Computed values

Q: What does HSE06 give for monoclinic Cr2MoTe6 (space group C2/m, #12) (with the lattice vectors of V2MoTe6) (remark: doubtful)?
A: The magnetic moment is 0.4 μB per atom.

Q: What does r2SCAN50 give for NaCaAs (space group F-43m)?
A: The theoretical minimum vertical band gap is 4.410 eV and the median of the optical transition energies is 6.633 eV.

Q: What does ωB97X give for tetragonal AgB2CuSe4 (space group I-4, #82) (+1.5% biaxial (001) strain at constant perpendicular cell length)?
A: The theoretical band gap is 7.1 eV.

Q: What does rMS-RPBEl give for Hf3Cr2C4N (space group R3m) (remark: doubtful: it includes the strain energy of another functional's geometry)?
A: The E_form is -0.6 eV/atom.

Task: estimate the EAM (force field) result for tetragonal AlCo5Cu (space group I4mm, #107) (remark: doubtful: it relaxed to a cell whose proportions differ from the given one's by over 8%).
Answer: lowest optical phonon frequency at Γ (imaginary shown as negative) 75.22 1/cm

Task: estimate the LDA result for monoclinic Cl2HgSSb2Se (space group Cm, #8) (+2% isotropic strain within the (100) plane) (remark: doubtful: it relaxed to a cell whose proportions differ from the given one's by over 8%).
Answer: theoretical minimum vertical band gap 0.764 eV

Task: estimate the HSE06 result for hexagonal Cu4LaMg2Sm (space group P-6m2, #187) (-1% strain applied along the [0001] axis).
Answer: theoretical band gap 0.0 eV

Q: What does PBEsol give for orthorhombic AlCa2Sn3Zn4 (space group C222, #21)?
A: The volume per atom is 22 Å³ per atom.

Q: What does HSE06 give for cubic GeH6Hg (space group Fm-3m, #225)?
A: The theoretical band gap is 0.0 eV.

Task: estimate the PBEsol result for rhombohedral O6SiSnZn2 (space group R3, #146) (remark: without LO-TO splitting).
Answer: highest Γ-point phonon frequency 743 1/cm

Task: estimate the r2SCAN result for orthorhombic Al4NiPtRh2 (space group Amm2, #38) (pressurized to 10 GPa) (remark: doubtful: the average over energy may be far from the value at the Fermi level itself, and can even change the other way).
Answer: density of states N(E) averaged over approximately EF ± 0.2 eV 0.344 states/eV per atom

Task: estimate the r2SCAN result for trigonal Pb3S6Te2Zn5 (space group P3m1, #156) (with the lattice vectors of Cd3Zn5S6Te2).
Answer: electron band mass 0.62 m0

Q: What does r2SCAN give for tetragonal AlCoNbNi (space group P42/mmc, #131) (remark: doubtful)?
A: The volume per atom is 13 Å³ per atom.

Q: What does r2SCAN give for tetragonal FeSn3Sr (space group I4mm, #107)?
A: The magnetic moment is 0.4 μB per atom.

Task: estimate the TPSS result for monoclinic AsGeHRb2 (space group P21/m, #11) (remark: doubtful: it includes the strain energy of another functional's geometry).
Answer: E_form -0.3 eV/atom

Q: What does MACE-MPA-0 (machine-learned potential) give for orthorhombic AgBaSe3Y (space group Cmcm, #63) (+2% isotropic strain within the (001) plane)?
A: The volume per atom is 28 Å³ per atom.
Experimentally, unstrained AgBaSe3Y (Cmcm) has a volume of 26.36 Å³/atom (diffraction).

Task: estimate the PBEsol result for rhombohedral CeFN (space group R-3m, #166) (shear strain of +1.8% between the [1-100] and [0001] directions) (remark: doubtful).
Answer: direction-averaged hole mass mh (harmonic mean) 1.458 m0

Task: estimate the optB86b-vdW result for Cu4Ag2Al9 (space group C2/m).
Answer: density of states N(E) averaged over approximately EF ± 0.4 eV 0.323 states/eV per atom

Task: estimate the r2SCAN result for rhombohedral NO3Zr6 (space group R32, #155) (R32 site ordering, fraction of unlike pairs = 50%).
Answer: density of states N(E) averaged over approximately EF ± 0.4 eV 0.376 states/eV per atom and energy per atom referenced to the R3 atomic arrangement 4.390 meV atom⁻¹

Q: What does MS2 give for tetragonal Al4MoNi5 (space group P4/mmm, #123) (+1.5% biaxial (001) strain at constant perpendicular cell length)?
A: The theoretical band gap is 0.0 eV.

Task: estimate the LDA result for dry ice (CO2) (pressurized to 8 GPa).
Answer: electron band mass 3.87 m0

Q: What does r2SCAN+D3(BJ) give for rhombohedral H2ILa (space group R-3m, #166)?
A: The electron band mass is 1.86 m0.

Task: estimate the PBEsol result for monoclinic AlGaN2 (space group Cm, #8) (-1.6% isotropic strain within the (001) plane).
Answer: direction-averaged hole mass mh (harmonic mean) 0.608 m0, strain energy per atom 6.837 meV atom⁻¹ and average in-plane stress (tensile positive) -6.265 GPa

Task: estimate the HSE06 result for orthorhombic AuCe4Pt3 (space group Pmm2, #25) (with the lattice vectors of La4Pt3Au).
Answer: magnetic moment 0.6 μB per atom